r²SCANh predicts that InGeSbSe4 (R3m) (+6.75% shear strain between [11-20] and [0001]) has a calculated band-gap energy of 0.31 eV. HSE06 gives WV2 (Fd-3m) a ν (Hill average) of 0.325, a polycrystalline longitudinal elastic wave velocity vl of 5.935 km/s, a vt (polycrystal) of 3.025 km/s and an elastic Debye temperature θD of 419.9 K. r2SCAN gives LiTlGeF₆ (P312) an a-axis lattice constant of 5.125 Å, a unit cell dimension c of 6.082 Å, a density of 4.776 g/cc and an average distance from each atom to its closest neighbor of 1.940 Å. PBEsol predicts that Pb7Se2Te5 (C2/m) (remark: doubtful) has a CBM effective mass of 0.12 m0. AM05 gives CaB2HfO6 (R-3c) a CBM effective mass of 1.65 m0. HSE06 predicts that AsNO (P4̄) has a calculated lowest direct band-gap energy E_dir of 3.456 eV. r2SCAN predicts that RbLiSnCl₆ (P312) ((0001) plane strained biaxially by +0.8%) has a wavenumber of the lowest-lying optical phonon at the Brillouin zone centre (negative if imaginary) of 47.62 cm⁻¹. PBEsol predicts that BaSr₅Se₃Te₃ (Cm) has an average ε∞ of 5.906 and a n∞ (orientational average) of 2.430. r²SCAN+rVV10 predicts that CsLiMgS2 (C2/m) has a CBM effective mass of 0.38 m0. PBEsol predicts that Ni2In-type Mg2Sn (P63/mmc) has a mean atomic volume of 23.4 Å3/atom. As measured, Mg2Sn (Fm-3m) has a volume of 25.73 Å³/atom (diffraction). PBEsol predicts that Ga3Al3P2Sb4 (P3m1) (-1.5% uniaxial strain along [11-20]) has a mean atomic volume of 25.6 Å3/atom. OFR2 gives Ti₂Au (I4/mmm) an electronic DOS in a window of about ±0.2 eV centered on the Fermi energy of 0.462 states/eV per atom and a mean magnitude of the group velocity on the Fermi surface of 3.815 10⁵ m/s. PBEsol predicts that HgInPSe (R3m) has a mean atomic volume of 27.0 Å3/atom. AK13 predicts that SrPbHf₂O₆ (Imm2) has a calculated band-gap energy of 4.44 eV. HSE06+BSE predicts that ordered CsCl₀.₅Br₀.₅ (P4/mmm) has a lowest direct exciton binding energy of 0.923 eV, a spectral position of the lowest-energy bright exciton of 4.728 eV and a n(589 nm) with excitonic effects of 1.746. r2SCAN gives SrMgAu₂Zn₂ (P3̄m1) a ΔHf of -0.56 eV per atom. mBEEF gives Ta₂Ti₂GeSi (P4mm) a calculated band-gap energy of 0.00 eV. rev-vdW-DF2 gives Y5SbAs4 (Immm) an electronic DOS in a window of about ±0.2 eV centered on the Fermi energy of 0.124 states/eV per atom. HSE06 gives rhombohedral LaAlO3 (R-3c) (-4.5% biaxial strain in the (0001) plane) a calculated band-gap energy of 4.81 eV. As measured, unstrained LaAlO3 (R-3c) has a band gap of 5.6 eV (single crystal, optical measurement). AM05 predicts that TaIrSn (F4̄3m) has a mean atomic volume of 19.5 Å3/atom. r2SCAN predicts that CsBeBrCl₂ (Cc) (under uniaxial strain of +2.4% in the [100] direction) has a static dielectric constant ε0 of 5.2. PBEsol+U predicts that Ba₂HfOS₃ (Immm) has a wavenumber of the lowest-lying optical phonon at the Brillouin zone centre (negative if imaginary) of -45.67 cm⁻¹, an average ε∞ of 6.196 and a n∞ (orientational average) of 2.489. r2SCAN predicts that BaCu2Se2 (I41/amd) has a wavenumber of the lowest-lying optical phonon at the Brillouin zone centre (negative if imaginary) of 25.12 cm⁻¹, an average ε∞ of 5.585 and a n∞ (orientational average) of 2.363. mBJ predicts that ScGaAlN3 (P3m1) (-0.5% uniaxial strain along [1-100]) has a calculated lowest direct band-gap energy E_dir of 2.839 eV. r2SCAN gives ordered TlCl₀.₄Br₀.₆ (C2/m) a ΔHf of -1.10 eV per atom. r²SCAN+D3(BJ) gives Ca₂CdBr₆ (C2/m) a directionally averaged hole effective mass (harmonic mean) of 0.994 m0 and a maximum zone-centre vibrational frequency of the computational cell of 242.1 cm⁻¹. HSE06 gives BaIn₂ (Imma) ((001) plane strained biaxially by +0.75%) (remark: without LO-TO splitting) a highest optical phonon frequency at Γ of 139 cm⁻¹. r2SCAN gives CaMgGe₃ (Pmn2₁) a density of 3.823 g/cc, an average distance from each atom to its closest neighbor of 2.621 Å, an a-axis lattice constant of 4.305 Å, a lattice constant b of 8.289 Å, a unit cell dimension c of 6.872 Å and an average distance from the Ge site to its first coordination shell of 2.506 Å. PET-OMat-S (machine-learned potential) gives Ba2CaMgZn2Se6 (C2/m) a mean atomic volume of 27.3 Å3/atom. r2SCAN predicts that Sr₂Ag₂CoO₂S₂ (I4/mmm) has an electronic DOS in a window of about ±0.2 eV centered on the Fermi energy of 0.083 states/eV per atom, a spin polarization P close to the Fermi level of -36.40 %, an arithmetic mean of the Voigt and Reuss shear moduli of 42.43 GPa, a VRH-averaged elastic modulus E of 108.2 GPa, a C11 of 161.6 GPa and a C12 of 74.88 GPa. HSE06 predicts that Ca₂SeH₂ (I4/mmm) (constrained to the Sr₂SeH₂ lattice) has a wavenumber of the lowest-lying optical phonon at the Brillouin zone centre (negative if imaginary) of 17.06 cm⁻¹. SevenNet-l3i5 (machine-learned potential) gives Zr₃Sn (Pm3̄m) a wavenumber of the lowest-lying optical phonon at the Brillouin zone centre (negative if imaginary) of 92.53 cm⁻¹.